With GGA-PBEsol, we obtain for La6Te4SO (C2/m) (at 2 GPa) (remark: without LO-TO splitting) a highest optical phonon frequency at Γ of 289 cm^-1. With BLYP, we obtain for IrAgTe4 (P2/m) (at 1 GPa) a volume per atom of 29.6 Å³ per atom. With GGA-PBEsol, we obtain for Zr2TiN3 (Immm) a density of states within about 0.2 eV of the Fermi energy of 0.391 states/eV per atom, a modulus of rigidity (Hill average) of 164.7 GPa, an E_Hill of 410.8 GPa, a direction-averaged Drude plasma frequency of 7.788 eV, a direction-averaged ρλ of 6.786 10⁻¹⁶ Ω m² and a Poisson's ratio (Hill) of 0.247. With r²SCAN, we obtain for MgGeP2O8 (C2/m) (+2% uniaxial strain along [001]) a longest center-to-vertex distance in the Mg coordination polyhedron of 2.259 Å and a mean ε_trans of -0.181 %. With r2SCAN+rVV10, we obtain for RuPt intermetallic (Pmma) (lattice fixed to that of FePt) a density of states within about 0.4 eV of the Fermi energy of 1.331 states/eV per atom. Calculations on O2 Sc2 Te1 (P3̄m1) with GGA-PBEsol yield a min. optical phonon freq. at Γ (imag. as negative) of 120.4 cm^-1. Calculations on AgP₂ (silver diphosphide) (P2₁/c) (+1% (100) biaxial strain) with r²SCAN yield a lattice constant a of 6.161 Å, a b lattice parameter of 5.135 Å, a unit-cell parameter c of 7.922 Å, a calculated density of 4.896 g/cm³, a mean nearest-neighbour (NN) spacing of 2.305 Å and a minimum first-shell coordination distance d_min of P of 2.204 Å. In the lab, AgP2 (P21/c) shows a = 6.217, b = 5.059, c = 7.806 Å (on the paper's own axes). In the lab, unstrained AgP2 (P21/c) shows a density of 5.01 g/cm³. With GW (G0W0@r2SCAN), we obtain for Al1 B1 P2 (Pmn2₁) (+2.4% [001] uniaxial strain, lateral dimensions fixed) a calculated minimum vertical band gap of 1.653 eV. With Tersoff (force field), we obtain for β-cristobalite SiO2 (I-42d) (+3% shear strain between [110] and [001]) (remark: without LO-TO splitting) a highest optical phonon frequency at Γ of 1233 cm^-1. In experiments on unstrained SiO2 (rutile (stishovite), P42/mnm), the highest zone-centre phonon is 967 cm⁻¹ (Raman scattering). With optPBE-vdW, we obtain for the tantalum tungsten vanadium carbide Ta₂WV₂C₅ (P3m1) a volume per atom of 10.6 Å³ per atom. Calculations on Ge2 Si1 Sn1 (P3m1) with HSE12s yield a calculated VBM–CBM gap of 0.00 eV. Calculations on AlN (aluminum nitride) (P4₂/mnm) (ε_[110] = +3%, uniaxial) with HSE06+BSE yield a refractive index at λ = 589 nm from the Bethe–Salpeter equation of 2.187. When unstrained AlN (P63mc) is measured, the refractive index is 2.15 (infrared). Calculations on Ta5Pt2 (I4/mmm) with r²SCAN (remark: without LO-TO splitting) yield a highest optical phonon frequency at Γ of 176 cm^-1. Calculations on As4 Ge2 Hg1 Mg1 (I4̄) with optPBE-vdW yield a volume per atom of 26.4 Å³ per atom. With HSE06, we obtain for ScPdNiIn (F-43m) a volume per atom of 16.4 Å³ per atom. Calculations on Ba₂Mg₃In intermetallic (R3̄m) with r²SCAN yield a calculated density of 3.912 g/cm³, a mean nearest-neighbour (NN) spacing of 3.434 Å, a lattice constant a of 6.486 Å, a unit-cell parameter c of 16.16 Å and an average nearest-neighbor distance at the 6-coordinate In site of 3.281 Å. With r²SCAN, we obtain for Sr3Al2As4 (C2/c) (+1.5% biaxial strain in the (100) plane) a min. optical phonon freq. at Γ (imag. as negative) of 54.46 cm^-1, an ε_∞ (isotropic average) of 7.970 and an isotropically averaged refractive index n(λ → ∞) of 2.823. Calculations on TaNb₂IrNi₂ intermetallic (I4/mmm) with r²SCAN yield an E_f of -0.27 eV/atom. Calculations on FePb₂ intermetallic (I4/mcm) with HISS yield a calculated VBM–CBM gap of 0.00 eV. Calculations on TaVW₂ intermetallic (Imm2) with MACE-MPA-0 (machine-learned potential) yield a volume per atom of 16.0 Å³ per atom. With r²SCAN, we obtain for Au2HgSiS3Se (Cm) a min. optical phonon freq. at Γ (imag. as negative) of 17.14 cm^-1. With r²SCAN, we obtain for zinc-blende BeS (F-43m) a volume per atom of 14.5 Å³ per atom. Calculations on Bi1 La1 O2 Se1 (I4mm) with MACE-MPA-0+D3(BJ) (machine-learned potential) (remark: without LO-TO splitting) yield a highest optical phonon frequency at Γ of 417 cm^-1. With Stillinger-Weber (force field), we obtain for the cadmium mercury zinc selenide Cd₂Hg₂ZnSe₅ (R3m) a bulk modulus B_0 of 55 GPa.